Computed values

Experimentally, unstrained ZnGeAs2 (chalcopyrite, I-42d) has a = 5.671, c = 11.153 Å (298 K) and a density of 5.32 g/cm³. At the DFT (PBE) level, chalcopyrite zinc germanium arsenide (I$\bar{4}$2d) (-1% strain applied along the [001] axis) shows a unit-cell edge length a of 5.774 Å, a c lattice constant of 11.25 Å, a ρ$_{calc}$ of 5.097 g/cc, a mean nearest-neighbor separation of 2.478 Å, a d$_{min}$(As–first shell) of 2.477 Å and a largest As–ligand distance in the first coordination shell of 2.481 Å.

At the DFT (PBEsol) level, WGeSi$_2$O$_8$ (C2/m) shows a unit-cell edge length a of 8.720 Å, a lattice parameter b of 5.817 Å, a c lattice constant of 4.358 Å, a ρ$_{calc}$ of 6.623 g/cc, a mean nearest-neighbor separation of 1.825 Å and a ∠(a, c) of the conventional cell of 91.52 degrees.

As measured, MoSSe (P3m1) has a = 3.25 Å (film, 1 layer, 13 K, STM height profile). At the PBE+D3(BJ) level, MoSSe (P3m1) shows a unit-cell edge length a of 3.211 Å, a c lattice constant of 24.83 Å, a ρ$_{calc}$ of 6.199 g/cc and a mean nearest-neighbor separation of 2.454 Å.

According to DFT (PBEsol), CrNbCSi (R3m) (-1% biaxial strain in the (0001) plane) has a unit-cell edge length a of 2.940 Å, a c lattice constant of 19.32 Å, a ρ$_{calc}$ of 6.373 g/cc, a mean nearest-neighbor separation of 2.158 Å, a d$_{min}$(Nb–first shell) of 2.164 Å and a largest Nb–ligand distance in the first coordination shell of 2.164 Å.